First-principles data

| Formula | Space group | Case | Functional | Remark | top zone-centre optical mode [cm-1] | measured |
|---|---|---|---|---|---|---|
| HfZrNb2N4 | I-4m2 | - | PBEsol | without LO-TO splitting | 565 | - |
| cuprite (Cu2O) | - | under uniaxial strain of +1% in the [001] direction | rigid-ion Morse (force field) | without LO-TO splitting | 713 | unstrained Cu2O (Pn-3m): highest zone-centre phonon = 79 meV (Γ4- (Γ15-) mode) |
| L12 ScGa3 | Pm-3m | - | PET-OMAD-S (machine-learned potential) | without LO-TO splitting | 246 | - |
| CaSe | Fm-3m | on the lattice of PbSe | PET-OMat-S (machine-learned potential) | without LO-TO splitting | 121 | unstrained CaSe (Fm-3m): highest zone-centre phonon = 168 cm⁻¹ (single crystal, infrared reflection) |
| Heusler HfCu2Al | - | - | PBEsol | without LO-TO splitting | 263 | - |
| LaNi2Si2 | I4/mmm, No. 139 | - | PBEsol | without LO-TO splitting | 341 | - |
| vacancy-ordered double perovskite Cs2SnCl6 | - | +0.5% biaxial strain parallel to (001) | PBEsol | without LO-TO splitting | 294 | unstrained Cs2SnCl6 (vacancy-ordered double perovskite, Fm-3m): highest zone-centre phonon = 308 cm⁻¹ (powder, Raman spectroscopy) |
| half-Heusler TiCoSb | - | +1.2% biaxial strain parallel to (001) | PBEsol | without LO-TO splitting | 261 | unstrained TiCoSb (half-Heusler, F-43m): highest zone-centre phonon = 264 cm⁻¹ (300 K, Raman spectroscopy) |